GdScO2 (R-3m), interstitial Li; r2SCAN meta-GGA; Eb of one added Li atom -0.77 eV; single-Li insertion potential -0.77 V; partial atomic volume of a single added Li atom 4.7 Å3; ΔM_tot of the cell on adding one Li atom 1 μ_B
carbon disulfide (CS2) (Cmce, No. 64), (111) surface; r2SCAN+rVV10; surface energy γ 0.10 J m⁻²
AuCu3-type UIr3 (111) surface; RPBE; E_ads(H) from RPBE -0.46 eV; E_ads(S) from RPBE -2.027 eV; hydrogen adsorption energy minus sulfur adsorption energy calculated with the RPBE functional 1.56 eV
Cu16Zn8CoSn7Se24S8 (P1, No. 1); r2SCAN meta-GGA; mass density 5.41 g/cm^3; signed distance to the hull of all other phases (positive above) 27 meV atom⁻¹; cohesive energy (E_coh) 3.39 eV atom⁻¹; total DOS at the Fermi energy 0.20 per eV per atom
TiFe5 (101) surface (Cmmm, No. 65); r2SCAN meta-GGA; surface energy γ 2.38 J m⁻²
Ca3La2Ag3BiF18 (P3); PBE0; mass density 5.64 g/cm^3; signed distance to the hull of all other phases (positive above) 4 meV atom⁻¹
TiRhAs (Pnma, No. 62); DFT-LDA; formation enthalpy -0.95 eV atom⁻¹
SrCa(CO3)2 (Pmc21, No. 26); r2SCAN+rVV10; mass density 3.47 g/cm^3; signed distance to the hull of all other phases (positive above) 7 meV atom⁻¹; cohesive energy (E_coh) 6.16 eV atom⁻¹
Ge3Si13 (P1, No. 1), start: r²SCAN; G0W0 from r2SCAN; lowest direct r2SCAN+G0W0 bandgap 1.56 eV; difference between the direct and fundamental band gaps (G0W0 from r2SCAN) 0.30 eV
C14 Laves phase ZrRu2, NSP calculation; r2SCAN meta-GGA; B0 233 GPa
PuMoC2 (Pnma, No. 62); r2SCAN meta-GGA; shear modulus μ 126 GPa; Young's modulus of elasticity 313 GPa
Li2CaAg2 (P4/mmm), neutral Ca vacancy, Ca-rich; r2SCAN meta-GGA; formation enthalpy 2.34 eV
cadmium hafnate (CdHfO3) (Pnma, No. 62), neutral oxygen vacancy (VO); r2SCAN meta-GGA; net moment change per monovacancy (ΔM_vac) 0.00 μ_B
alpha-SnSe (Pnma); r2SCAN+rVV10; calculated bandgap energy 0.87 eV; vs expt.: band gap 0.9 eV (orthorhombic GeS type)
Cr4Re (I4/m), (001) surface; r2SCAN meta-GGA; vacuum work function 3.99 eV
Mg2NbN3 (C2/c, No. 15); HSE06 hybrid DFT; calculated smallest direct gap 2.60 eV; mass density 4.92 g/cm^3; signed distance to the hull of all other phases (positive above) 17 meV atom⁻¹
YIn3S6 (P21/m); DD-RSH-CAM with spin-orbit coupling; calculated bandgap energy 2.24 eV
CdSnSbP (I212121); r2SCAN+rVV10; mass density 5.40 g/cm^3; signed distance to the hull of all other phases (positive above) 45 meV atom⁻¹; cohesive energy (E_coh) 2.83 eV atom⁻¹
NiSi64 (R-3m, No. 166), species: O2; r2SCAN meta-GGA; exothermicity of the O2 uptake reaction 9.06 eV per molecule; relative mass taken up as O2 in the first step 106.9 %
ScHf5N4 (C2/m), (100) surface; r2SCAN meta-GGA; surface energy γ 1.74 J m⁻²
Ba3In2O6 (I4/mmm, No. 139); r2SCAN meta-GGA; optical dielectric constant calculated with r2SCAN 4.24
SnGe3O8 (Immm); HSE06 with spin-orbit coupling where it matters; electron band mass 0.26 m_e
Ag5In2 (Cccm), (001) surface; r2SCAN meta-GGA; surface energy γ 0.82 J m⁻²
Zn2Sn2SbAs3 (C2), (40-1) surface; r2SCAN+rVV10; surface energy γ 0.77 J m⁻²